{"compound": "YHfFe2Co2", "space_group": "Imm2", "method": "PBEsol", "remark": "doubtful: it includes the strain energy of another functional's geometry", "formation enthalpy [eV/atom]": -0.23}
{"compound": "ZrGe3O8", "space_group": "C2/m, No. 12", "system": "P = 6 GPa", "method": "LDA", "calculated lowest direct band-gap energy E_dir [eV]": 2.344}
{"compound": "SnCsCl2Br perovskite", "space_group": "P4/mmm, No. 123", "system": "(001) biaxial strain, ε = +3%", "method": "GW (G0W0@PBE)", "calculated band gap Eg [eV]": 1.74, "experiment": "unstrained SnCsCl2Br (alloy, Pm-3m): band gap 2.42 eV (diffuse reflectance)"}
{"compound": "Hg2SeTe", "space_group": "P3m1, No. 156", "system": "+3% strain along [11-20], no Poisson relaxation", "method": "HSE06", "remark": "doubtful: the gap is so narrow that the bands may be crossed or inverted", "calculated band gap Eg [eV]": 0.06}
{"compound": "In3GaO6", "space_group": "R3", "system": "+1.5% biaxial strain in the (0001) plane, other dimensions held", "method": "RPBE", "electron band mass [m_e]": 0.16}
{"compound": "SiGe5N8", "space_group": "Cc, No. 9", "system": "-2.4% biaxial strain parallel to (001), zero out-of-plane strain", "method": "PBEsol", "total energy per atom referenced to zero strain [meV/atom]": 19.45, "half-trace of the in-plane stress tensor (compression negative) [GPa]": -11.16}
{"compound": "NiPt3Ge2Si2", "space_group": "Pm, No. 6", "system": "+3.6% uniaxial strain parallel to [010]", "method": "PBE", "first-shell Ni bond distance (max.) [Å]": 2.985, "⟨ε⊥⟩ [%]": -1.234}
{"compound": "manganese ruthenium platinum nitride (Mn6RuPtN2)", "space_group": "P4/mmm, No. 123", "system": "(110) biaxial strain, ε = +2%", "method": "SevenNet-0 (machine-learned potential)", "mean atomic volume [Å³/atom]": 11.8}
{"compound": "Ag-In compound AgIn", "space_group": "C2/m, No. 12", "system": "(001) biaxial strain, ε = -3.6%", "method": "LDA", "mean density of states in a window of roughly ±0.2 eV centred on EF [states/eV per atom]": 0.297, "Fermi-surface average of vF [10⁵ m/s]": 12.34}
{"compound": "Mg6As3Bi", "space_group": "R-3m", "method": "rSCAN", "remark": "doubtful: it includes the strain energy of another functional's geometry", "formation enthalpy [eV/atom]": -0.50}
{"compound": "Ti8Si5Ge3", "space_group": "P2/m, No. 10", "system": "+1% uniaxial strain parallel to [001]", "method": "PBEsol", "mean atomic volume [Å³/atom]": 14.8}
{"compound": "scandium indium aluminum oxide (Sc2InAlO6)", "space_group": "P-6m2, No. 187", "method": "PBEsol", "crystallographic density Dx [g/cm³]": 4.687, "average nearest-neighbor distance ⟨dNN⟩ [Å]": 1.995, "unit-cell edge length a [Å]": 3.382, "length of lattice vector c [Å]": 11.72, "mean bond length between the In site and its 5 nearest neighbours [Å]": 2.044}
{"compound": "KRbAu2", "space_group": "Fm-3m", "method": "PBEsol+D3", "lowest ω_opt(Γ) (< 0 if imaginary) [cm⁻¹]": 54.06}
{"compound": "Hf-Zr-Mo compound HfZrMo4", "space_group": "F-43m, No. 216", "method": "PBEsol", "crystallographic density Dx [g/cm³]": 10.23, "average nearest-neighbor distance ⟨dNN⟩ [Å]": 2.809, "unit-cell edge length a [Å]": 7.514, "mean bond length between the Mo site and its 6 nearest neighbours [Å]": 2.657}
{"compound": "MnFe2Ni", "space_group": "P4mm", "method": "MEAM (force field)", "elastic constant C44 [GPa]": 72.07, "νH": 0.358, "longitudinal sound velocity vl (polycrystalline) [km s⁻¹]": 5.429, "polycrystalline shear wave velocity [km s⁻¹]": 2.555, "Debye temperature ΘD from the average sound velocity [K]": 376.5}
{"compound": "cadmium sulphide", "space_group": "P63mc, No. 186", "method": "PBE", "mean atomic volume [Å³/atom]": 26.2, "experiment": "CdS (F-43m): volume 24.81 Å³/atom (diffraction)"}
{"compound": "Ru-Fe-In compound RuFeIn2", "space_group": "P4/mmm, No. 123", "system": "P = 6 GPa", "method": "PBE", "remark": "doubtful", "magnetization M [Bohr magnetons per atom]": 0.50}
{"compound": "Ba2PbZr3O9", "space_group": "P4/mmm", "system": "at 5 GPa", "method": "r2SCAN", "unit-cell edge length a [Å]": 4.153, "length of lattice vector c [Å]": 12.45, "crystallographic density Dx [g/cm³]": 6.956, "average nearest-neighbor distance ⟨dNN⟩ [Å]": 2.243, "mean bond length between the Zr site and its 6 nearest neighbours [Å]": 2.076}
{"compound": "Mo4SeTe7", "space_group": "P3m1, No. 156", "method": "rev-vdW-DF2", "remark": "doubtful", "electron band mass [m_e]": 0.83}
{"compound": "rock-salt vanadium monoxide", "space_group": "Fm-3m, No. 225", "method": "AM05", "remark": "not the ground state; doubtful", "mean atomic volume [Å³/atom]": 8.9, "experiment": "volume 8.57 Å³/atom (diffraction)"}
{"compound": "W2Mo2SSe7", "space_group": "P3m1", "system": "-2.4% biaxial strain in the (0001) plane", "method": "PBE+D3(BJ)", "electron band mass [m_e]": 0.52}
{"compound": "lithium silver indium sulfide (LiAgIn2S4)", "space_group": "I-4, No. 82", "method": "PBE0@PBE", "calculated lowest direct band-gap energy E_dir [eV]": 3.035}
{"compound": "hafnia", "space_group": "P42/nmc, No. 137", "system": "+3% uniaxial strain parallel to [001]", "method": "GW (G0W0@PBE)", "calculated band gap Eg [eV]": 6.36, "experiment": "unstrained HfO2 (phase not stated): band gap 5.65 eV (indirect)"}
{"compound": "A15 niobium-germanium", "space_group": "Pm-3n, No. 223", "method": "r2SCAN", "mean density of states in a window of roughly ±0.2 eV centred on EF [states/eV per atom]": 1.338}
{"compound": "GeSi2", "space_group": "I-4m2, No. 119", "method": "LDA", "remark": "without LO-TO splitting", "highest-frequency Γ mode without LO–TO splitting [cm⁻¹]": 488}
{"compound": "WSiC2", "space_group": "P3m1", "system": "-3% biaxial strain in the (0001) plane", "method": "PBE", "mean density of states in a window of roughly ±0.2 eV centred on EF [states/eV per atom]": 0.423, "total energy per atom referenced to zero strain [meV/atom]": 32.61, "half-trace of the in-plane stress tensor (compression negative) [GPa]": -15.57}
{"compound": "calcium aluminum germanide (CaAl2Ge2)", "space_group": "P-3m1, No. 164", "system": "+1.6% uniaxial strain parallel to [0001]", "method": "PBE", "⟨ε⊥⟩ [%]": -0.269}
{"compound": "SbB3N4", "space_group": "Pmm2, No. 25", "system": "at the lattice parameters of AlB3N4", "method": "rev-vdW-DF2", "mean density of states in a window of roughly ±0.2 eV centred on EF [states/eV per atom]": 0.310}
{"compound": "nickel(II) chloride", "system": "freestanding sheet", "method": "PW91+U", "electron affinity χ [eV]": 4.57}
{"compound": "Ge2Sb2Se2Te3", "space_group": "Cm, No. 8", "system": "(001) biaxial strain, ε = +1.2%", "method": "MACE-MPA-0 (machine-learned potential)", "total energy per atom referenced to zero strain [meV/atom]": 1.651, "half-trace of the in-plane stress tensor (compression negative) [GPa]": 0.696}
{"compound": "CdZnTe2", "space_group": "Pmn21", "method": "HSE06@PBE", "calculated lowest direct band-gap energy E_dir [eV]": 1.458}
{"compound": "ZnAl2O4 spinel", "space_group": "Fd-3m", "system": "+1.5% biaxial strain in the (001) plane", "method": "MACE-MPA-0 (machine-learned potential)", "total energy per atom referenced to zero strain [meV/atom]": 3.496, "half-trace of the in-plane stress tensor (compression negative) [GPa]": 3.751}